Simulation summary

BiGaWO₆ (space group #149)
functional: r2SCAN+D3(BJ)
remark: without LO-TO splitting
highest-frequency Γ mode without LO–TO splitting: 799 cm^-1

CaMnSi₂O₆ (space group #148), uniaxial strain ∥ [112̄0]: -1%
functional: DFT-PBEsol
remark: without LO-TO splitting
highest-frequency Γ mode without LO–TO splitting: 1045 cm^-1

MgYIr₂Ga₂ (space group #164), biaxially strained by -1% in the (0001) plane
functional: DFT-PBEsol
remark: without LO-TO splitting
highest-frequency Γ mode without LO–TO splitting: 314 cm^-1

Mn₂Hg₂SeTe₃ (space group #156)
functional: DFT-PBEsol
remark: not the ground state; without LO-TO splitting
highest-frequency Γ mode without LO–TO splitting: 197 cm^-1

SrHOI (space group #186), pressure: 1.5 GPa
functional: DFT-PBEsol
remark: without LO-TO splitting
highest-frequency Γ mode without LO–TO splitting: 3558 cm^-1

Zr2NbAg (space group P4/mmm)
functional: MACE-MPA-0 (machine-learned potential)
remark: without LO-TO splitting
highest-frequency Γ mode without LO–TO splitting: 162 cm^-1

Gd₃GaO (space group #221)
functional: MACE-MPA-0 (machine-learned potential)
remark: not the ground state; without LO-TO splitting
highest-frequency Γ mode without LO–TO splitting: 339 cm^-1

Na₂AgInSe₂ (space group #187)
functional: DFT-PBEsol
remark: without LO-TO splitting
highest-frequency Γ mode without LO–TO splitting: 192 cm^-1

rock-salt gallium telluride, biaxially strained by +0.75% in the (001) plane
functional: DFT-PBEsol
remark: without LO-TO splitting
highest-frequency Γ mode without LO–TO splitting: 106 cm^-1
expt.: unstrained GaTe (monoclinic layered, C2/m): highest zone-centre phonon = 283 cm⁻¹ (single crystal, 300 K, micro-Raman)

Ti₄PdHg (space group #123), in the Zr₄PdHg lattice
functional: DFT-PBEsol
remark: without LO-TO splitting
highest-frequency Γ mode without LO–TO splitting: 224 cm^-1

CdTiN₂ (space group #166)
functional: DFT (LDA)
remark: without LO-TO splitting
highest-frequency Γ mode without LO–TO splitting: 628 cm^-1

Ga₃NAs₂ (space group #119)
functional: DFT-r2SCAN
remark: without LO-TO splitting
highest-frequency Γ mode without LO–TO splitting: 452 cm^-1